PBE+D3(BJ) run on BiSbS3 (C2/m) finished: avg. 1NN shell distance (S site) = 2.765 Å
PBE run on InAlP2 (P-4m2), +1% biaxial strain in the (001) plane finished: lowest zone-center optical phonon frequency (negative if imaginary) = 101.7 cm-1, ⟨ε∞⟩ = 9.518, orientationally averaged refractive index in the long-wavelength limit = 3.085 [measured: InAlP2 (alloy, F-43m): refractive index = 2.9251 (film, at 1735.21 nm, spectroscopic ellipsometry at 1.735 µm)]
LDA run on Ca4Te3Se (Pm-3m) finished: E_f = -1.84 eV/atom
revPBE run on CrNbS4 (Cmmm), spins ferromagnetic finished: average volume per atom = 19.7 Å3/atom
r2SCAN run on W2MoGe2Si4 (C2/m) finished: average volume per atom = 14.0 Å3/atom
PET-OMat-S (machine-learned potential) run on ordered W0.5Mo0.5Te2, 2D slab, isotropic in-plane strain of -0.8% finished: elastic strain energy = 1.587 meV atom⁻¹, mean in-plane stress (σxx + σyy)/2 (negative in compression) = -0.875 N/m
HSE06 run on ReNbS2Te2, 2D slab finished: calculated minimum vertical band gap = 1.696 eV
GFN1-xTB (tight binding) run on ordered Si0.5Ge0.5 (P63mc), cell parameters taken from SiSn finished: elastic tensor component C44 = 24.19 GPa, νH = 0.313, speed of sound (longitudinal, polycrystalline) = 5.638 km/s, shear sound speed (polycrystalline) = 2.943 km/s, θD from elastic constants = 324.7 K